Calculated properties

- cubic Cs2NaIrCl6 in Fm-3m, [110] axis strained uniaxially by -0.8%: r2SCAN frequency of the lowest Γ-point optical mode (negative values denote imaginary frequencies) 53.09 cm-1, relative permittivity εr (electronic contribution, averaged over directions) 3.082, mean long-wavelength refractive index 1.756
- tetragonal MgCdZn2Te4 in I-42m: PBEsol electron effective mass m* 0.09 mₑ
- tetragonal LuNi2Si2 in I4/mmm: r2SCAN (remark: without LO-TO splitting) top zone-centre optical mode 427 cm-1
- cubic Ti2RuRh in Fm-3m: M06-SX mean density of states in a window of roughly ±0.2 eV centred on EF 0.440 states/eV per atom, average vF 5.409 10⁵ m/s
- Ba2Sr7CaMg2 in I4mm: r2SCAN mean atomic volume 50.6 Å3/atom
- orthorhombic Mn2FeCo in Pmm2, under an applied pressure of 4 GPa: r2SCAN unit-cell parameter a 2.431 Å, length of lattice vector b 3.867 Å, lattice constant c 4.245 Å, density 9.351 g/cm3, mean distance to the closest neighbouring atom 2.386 Å, avg. NN distance at the Co site (12 neighbors) 2.414 Å
- cubic In2MnZnF6 in Fm-3m, (110) biaxial strain, ε = -2%: r²SCAN+rVV10 mean atomic volume 14.1 Å3/atom
- tetragonal ScTiPtGa in P4mm: r2SCAN mean atomic volume 16.6 Å3/atom
- tetragonal Be2SnSiP4 in I-4, (001) biaxial strain, ε = +2%: r2SCAN (remark: without LO-TO splitting) top zone-centre optical mode 576 cm-1
- tetragonal AlB2N2P in I-4m2, [110] axis strained uniaxially by +1.5%: PET-OMAD-S+D3(BJ) (machine-learned potential) mean atomic volume 9.3 Å3/atom
- monoclinic NiHf in P2_1/m: BEEF-vdW computed Eg 0.00 eV
- tetragonal BaAgC2 in P4/mmm: HSE12s+SOC (remark: doubtful) average vF 2.613 10⁵ m/s
- B2 RhAl in Pm-3m: PBEsol heat of formation -1.09 eV per atom [experiment: formation enthalpy = -212.7 kJ/mol (powder, direct synthesis calorimetry)]
- monoclinic Ca3PBrI2 in Pm: MACE-MPA-0+D3(BJ) (machine-learned potential) heat of formation -1.65 eV per atom
- tetragonal ScPt2Sn in P4/mmm: OFR2 computed Eg 0.00 eV
- Be2ZnSe3 in Cc: r2SCAN frequency of the lowest Γ-point optical mode (negative values denote imaginary frequencies) 78.17 cm-1, relative permittivity εr (electronic contribution, averaged over directions) 5.859, mean long-wavelength refractive index 2.421